Computed values

| Crystal | Symmetry | System | Method | V/N [Å^3/atom] | measured |
|---|---|---|---|---|---|
| Fe₂PI | R3̄m, #166 | - | MACE-MPA-0 (machine-learned potential) | 17 | - |
| 4H-SiC | P63mc | started as P63mc | GFN1-xTB (tight binding) | 11 | SiC (R3m): volume 10.36 Å³/atom (diffraction) |
| CuIn₅Se₈ | F4̄3m, #216 | - | PET-OMAD-S (machine-learned potential) | 25 | - |
| GeSi5 | C2/m | -4.5% uniaxial strain along [010] | LDA | 20 | - |
| tetranickel nitride | P4̄3m, #215 | - | PBEsol | 10 | - |
| MnBi₂S₄ | R3̄m, #166 | - | vdW-DF2 | 26 | - |
| HfVNi₆ | P6̄m2, #187 | - | MACE-MPA-0 (machine-learned potential) | 12 | - |
| Te₂MoO₉ | P3̄m1, #164 | at a pressure of 3 GPa | PBEsol | 13 | - |